First-principles data

r2SCAN gives hexagonal NaNbSe₂ in P-6m2 a density of 5.52 g/cm³, an energy above competing phases of 30 meV/atom and a cohesive energy of 4.31 eV/atom.
r2SCAN predicts that SrLa2O3(O2) in P63/mmc has a volume of 16 Å³ per atom.
HSE06 predicts that paraelectric SbSI in Pnma has a computed band gap of 2.3 eV. Measurements on it find a band gap of 1.9 eV (powder, room-temperature diffuse reflectance).
r2SCAN gives orthorhombic CsYZnTe₃ in Cmcm a density of 5.02 g/cm³, an energy above competing phases of -23 meV/atom and a cohesive energy of 3.50 eV/atom. As measured, it has a density of 5.229 g/cm³ (orthorhombic, 153 K, X-ray density).